First-principles data

PBEsol predicts that SnScO2 [R-3m] has an enthalpy of formation of -2.5 eV atom⁻¹. r2SCAN gives K4H2ClBr [P2/m] (remark: doubtful) a directional harmonic mean hole mass ⟨1/mh*⟩⁻¹ of 3.648 m0. GW (G0W0 from PBEsol) gives B2 VRu [Pm-3m] (+1.5% uniaxial strain along [111]) an average DOS within approximately ±0.2 eV of the Fermi level of 1.707 states/eV per atom and an average Fermi velocity of 2.611 10⁵ m/s. r2SCAN gives ordered Cs0.5K0.5BiO2 [C2] (remark: doubtful: two programs disagree under PBEsol) a b-axis length of 8.913 Å. HISS predicts that Ni2AuAg3 [P4/mmm] (remark: doubtful) has an atomic volume of 16 Å³ per atom. N12 gives GaAl3In2As4P2 [Cm] (at 2 gigapascals) an atomic volume of 23 Å³ per atom. GLLB-SC predicts that ZnBe3Te4 [P-43m] has a calculated minimum direct band gap of 2.687 eV. vdW-DF3-opt1 predicts that InK2H5 [P4/mmm] has a Debye temperature from elastic constants of 275.1 K. rVV10 predicts that HfTi4S10 [C2/m] (-0.8% biaxial strain in the (001) plane) has a strain energy of 0.882 meV atom⁻¹ and a mean in-plane stress σ∥ (positive = tensile) of -0.870 GPa. optB88-vdW gives ScGe2SbSe5 [Cm] (remark: without LO-TO splitting) a highest-frequency Γ mode without LO–TO splitting of 226 1/cm. r2SCAN predicts that Sn2Ru2LaCa [P4mm] (+3% isotropic strain within the (001) plane) has a lowest optical-branch frequency at the BZ center (negative for an imaginary mode) of 73.42 1/cm. r2SCAN gives alpha-CaH2 an a-axis lattice constant of 5.895 Å, a b-axis length of 3.558 Å, a c-axis length of 6.772 Å, a density ρ of 1.968 g/cm^3 and a nearest-neighbor distance averaged over all atoms of 2.290 Å. As measured, it has a = 5.97, b = 3.602, c = 6.834 Å (150 K, diffraction, on the paper's own axes) and a density of 1.9 g/cm³ (orthorhombic, calculated from unit cell). r2SCAN gives Ca4MnFeN4 [Cm] (remark: not the ground state; doubtful) a transverse acoustic velocity vT in polycrystalline form of 3.676 km s⁻¹ and a Debye temperature from elastic constants of 488.2 K. r2SCAN+rVV10 gives Mn3Al2Nb [P4/mmm] (cell parameters taken from HfAl2Mn3) an average DOS within approximately ±0.2 eV of the Fermi level of 0.566 states/eV per atom, a DOS spin polarization near EF of -7.12 % and a largest single-site spin moment (m_max) of 3.621 Bohr magnetons. BEEF-vdW gives ZnPt7 [Fm-3m] (remark: without LO-TO splitting) a highest-frequency Γ mode without LO–TO splitting of 190 1/cm. PET-OMAD-S (machine-learned potential) predicts that rhombohedral AlBiO3 has an atomic volume of 11 Å³ per atom. r2SCAN gives Ir (-2.25% [111] uniaxial strain, lateral dimensions fixed) an intrinsic resistivity at 300 K of 4 micro-ohm cm. Measurements on unstrained Ir (Fm-3m) find a resistivity of 5.3 μΩ cm (293 K). PBE0-1/3 predicts that ordered Cd0.75Zn0.25Te [Amm2] has a calculated VBM–CBM gap of 2.8 eV. HISS predicts that ordered Hf0.5Zr0.5S0.5Se1.5 [P1] has a calculated VBM–CBM gap of 1.5 eV. r2SCAN predicts that Al7P3AsSb3 [R3m] has an enthalpy of formation of -0.4 eV atom⁻¹. PBEsol gives ordered Ba0.5Ca0.5PdO3 [Amm2] a compression modulus of 144 GPa. SCAN+rVV10 gives CdAg2GeTe4 [I-42m] an enthalpy of formation of -0.1 eV atom⁻¹. r2SCAN+D4 predicts that Sr3N2 [C2/m] has an atomic volume of 21 Å³ per atom. TASK gives CdCaBaSe3 [Cmcm] an electron effective mass of 0.35 m0. PBEsol gives RhRbTe2 [R-3m] (remark: doubtful) a low-frequency dielectric constant of 19. WC gives AgTiZr [P4/nmm] an average DOS within approximately ±0.2 eV of the Fermi level of 0.686 states/eV per atom. PET-OMat-S (machine-learned potential) gives GaCoLa2 [R3m] a compression modulus of 26 GPa. PBEsol predicts that ZrNbCO [P4/mmm] has a compression modulus of 269 GPa. MS-PBEl predicts that PbCd3Se4 [Pmmm] has an atomic volume of 25 Å³ per atom. PET-MAD-S 1.6 (machine-learned potential) gives BaZn2AgGe [I4mm] a lowest optical-branch frequency at the BZ center (negative for an imaginary mode) of 65.36 1/cm. HSEsol gives Ti2Cu3 [C2/m] (on the lattice of Ti2Pd3) an average DOS within approximately ±0.2 eV of the Fermi level of 0.607 states/eV per atom. PBEsol+SOC predicts that ZnAg3V2 [P4/mmm] (remark: not the ground state; doubtful: it includes the strain energy of another functional's geometry) has an enthalpy of formation of 0.3 eV atom⁻¹.